Simulation summary

[HSE06] keatite (silicon(IV) oxide), ε_[110] = -1.5%, uniaxial: calculated smallest direct gap = 7.497 eV; vs experiment: unstrained SiO2 (P42/mnm): optical gap = 8.75 eV (single crystal, 290 K, optical absorption threshold)
[M06-HF] La4PtO8 in No. 65, under 3 GPa pressure: calculated smallest direct gap = 10.16 eV
[evGW@r2SCAN] AgAu3Ga4O8 in No. 166: calculated smallest direct gap = 1.521 eV
[r2SCAN] Ti3Si4 in No. 12: density = 3.672 g/cm³, mean distance to the nearest neighbour = 2.465 Å, lattice constant a = 14.61 Å, lattice constant b = 3.542 Å, lattice constant c = 4.722 Å, β of the conventional cell = 108.7 °
[LDA] delafossite PdCoO2 in No. 166: calculated band gap = 0.0 eV; vs experiment: band gap = 0 eV (delafossite, metallic, no gap)
[r2SCAN+D4] Sb4Te3 in No. 166, ε_[11-20] = -1.5%, uniaxial: volume = 32 Å³/atom
[r2SCAN] TiAuAl in No. 194, (10-10)-plane biaxial strain: -1.5%: volume = 16 Å³/atom
[r2SCAN] TiNbCo5Pt in No. 25: density = 10.85 g/cm³, mean distance to the nearest neighbour = 2.523 Å, lattice constant a = 3.607 Å, lattice constant b = 3.660 Å, lattice constant c = 7.312 Å, mean distance from the Pt site to its 12 nearest neighbours = 2.612 Å
[HSE06] Au4AgSn in No. 65 (remark: doubtful: the k-mesh, or the interpolation on it, may be too coarse): density of states within about 0.2 eV of the Fermi level = 0.222 states/eV per atom
[PBEsol] Ir2Pb5 in No. 15, lattice parameters set to Ir2In5 values: density of states within about 0.4 eV of the Fermi level = 0.530 states/eV per atom
[GAM] Ba2DySbO6 in No. 225: net moment = 0.5 μB/atom
[r2SCAN] BaPdF5 in Immm: energy of formation = -2.7 eV/atom
[PBEsol] Mn5Pt in No. 65: volume = 12 Å³/atom
[PBEsol] Li2TaO3 in No. 71: energy of formation = -2.5 eV/atom
[MN12-SX] NiCdF6 in No. 148, ε_[0001] = +2%, uniaxial: calculated band gap = 4.4 eV
[DSH] C2H8N4O3 in No. 14, under 1 GPa pressure: calculated smallest direct gap = 9.409 eV